Calculations on Pd₅Sn in C2/m (biaxially strained by +1.5% in the (010) plane) with r2SCAN meta-GGA yield a longest Pd–neighbour distance in the first coordination sphere of 2.855 Å and a relative change in the (010) interplanar spacing of -2.152 %. With rigid-ion Morse (force field), we obtain for silicon dioxide in Ima2 (remark: doubtful) a mean atomic volume of 19 Å³ per atom. As measured, SiO2 (P3221) has a volume of 13.03 Å³/atom (diffraction). Calculations on NaSnIrH₆ in P3m1 (with the lattice vectors of NaPbIrH₆) with r2SCAN meta-GGA (remark: without LO-TO splitting) yield a highest Γ-point phonon frequency of 2052 1/cm. Calculations on ordered In₀.₅Ga₀.₅As in P3m1 with r2SCAN0 yield a calculated minimum direct band gap of 1.227 eV. In the lab, In0.5Ga0.5As (alloy, F-43m) shows a band gap of 0.81 eV. With r2SCAN+rVV10, we obtain for Zr₂NiSn in P2₁/m a formation energy per atom of -0.5 eV per atom. Calculations on RbMgAgTe₂ in I4̄m2 (+1% axial strain along [001] at fixed cross-section) with DFT (PBEsol) yield an E_strain of 0.335 meV per atom and a uniaxial normal stress (compression negative) of 0.344 GPa. Calculations on SrCaMgPSb in Cmc2₁ with DFT (PBEsol) (remark: doubtful) yield an average ε∞ of 9.474, an average κL at 300 K of 2.630 W/m·K, an orientation-averaged phonon thermal conductivity at 300 K for isotopically pure material of 2.653 W/m·K and a mean long-wavelength refractive index of 3.078. With DFT (PBEsol), we obtain for NiAs-type SnCu (biaxially strained by -2.4% in the (101̄0) plane) a softest optical mode frequency at q = 0 (negative if unstable) of 118.4 1/cm. Calculations on HfIn₂Ga in I4̄m2 with r2SCAN+SOC yield a formation energy per atom of -0.2 eV per atom. With HSE06 hybrid DFT, we obtain for PtMgIn in F-43m a D(E) averaged from about 0.4 eV below to about 0.4 eV above EF of 0.374 states/eV per atom and a maximum phonon frequency at Γ (simulation cell) of 237.8 1/cm. With PET-MAD-S 1.6 (machine-learned potential), we obtain for Ag₂HgGaF₆ in C2/m a formation energy per atom of -1.9 eV per atom. Calculations on HfNbSn₂S₄Se₄ in P1̄ with r2SCAN meta-GGA (remark: doubtful: it includes the strain energy of another functional's geometry) yield a formation energy per atom of -0.9 eV per atom. Calculations on Mg2RuIn in P63/mmc with DFT (PBEsol) yield a C33 of 140.6 GPa, a C44 of 27.98 GPa, a Poisson's ratio νH in the Hill approximation of 0.338, a longitudinal sound velocity vl (polycrystalline) of 4.701 km/s, a polycrystalline transverse sound velocity of 2.325 km/s and a Debye temperature derived from elastic moduli of 290.8 K. Calculations on ordered ZrHfSi₀.₂₅Ge₀.₇₅ in I4mm with TM (remark: doubtful: it includes the strain energy of another functional's geometry) yield a formation energy per atom of -0.7 eV per atom. With DFT-LDA, we obtain for CoCuPt₈ in Cmmm a net magnetic moment μ of 0.3 μB/atom. Calculations on TiIrRhCu in Pmmm with DFT (PBEsol) yield a mean atomic volume of 13 Å³ per atom. Calculations on IrAgCu₃ in Cm (biaxially strained by +2.4% in the (001) plane) with PET-OMAD-S (machine-learned potential) yield an E_strain of 15.62 meV per atom and a half-trace of the in-plane stress tensor (compression negative) of 7.503 GPa. With DFT (PBEsol), we obtain for Ga₃Al₂N₂Sb₃ in I4̄m2 a softest optical mode frequency at q = 0 (negative if unstable) of 27.82 1/cm. Calculations on FeRuGa₆ in Pmn2₁ with HSE06 hybrid DFT yield a maximum phonon frequency at Γ (simulation cell) of 334.3 1/cm and an E_mix (ref. FeGa₃ and RuGa₃, both P42/mnm) of 4.837 meV per atom. With r2SCAN+D3(BJ), we obtain for TeAsBr in P63mc a formation energy per atom of -0.3 eV per atom. With HSE12s, we obtain for WSi₃C₄ in Amm2 (biaxially strained by -4.5% in the (001) plane) a D(E) averaged from about 0.2 eV below to about 0.2 eV above EF of 0.120 states/eV per atom, an E_strain of 59.86 meV per atom and a half-trace of the in-plane stress tensor (compression negative) of -20.40 GPa. With r2SCAN meta-GGA, we obtain for Fe2P-type Pt₂Ge a mean atomic volume of 15 Å³ per atom. With DFT-LDA, we obtain for Pd₂AuCu in P4/mmm a D(E) averaged from about 0.2 eV below to about 0.2 eV above EF of 0.741 states/eV per atom and a mean magnitude of the group velocity on the Fermi surface of 4.212 10⁵ m/s. Calculations on Al2Se5 in I4/m with AFQMC yield a cohesive energy Ec of 3.542 eV per atom. Calculations on ordered In₀.₅Ga₂.₅BN₄ in R3m with r2SCAN+SOC yield a formation energy per atom of -0.4 eV per atom. Calculations on CaZn4Se5 in I-4m2 with r2SCAN+rVV10 yield a formation energy per atom of -1.0 eV per atom. With DFT (PBEsol), we obtain for MgCd2ZnTe4 in R3m an effective mass of electrons of 0.08 m_0. With r2SCAN meta-GGA, we obtain for ordered ZnS₀.₄Se₀.₄Te₀.₂ in R3m an effective mass of electrons of 0.16 m_0. Calculations on MgCd2InPd6Si2 in R3m with DFT (PBEsol) yield a bulk modulus B of 144 GPa. With DFT (PBEsol), we obtain for RuRhGa₂ in Fm3̄m a calculated energy gap of 0.0 eV. Calculations on Sr2LuFeO6 in Fm-3m with HSEsol (remark: not the ground state) yield a bulk modulus B of 170 GPa. Calculations on Ta₅Pt in Cmmm with rev-vdW-DF2 yield a D(E) averaged from about 0.2 eV below to about 0.2 eV above EF of 0.762 states/eV per atom.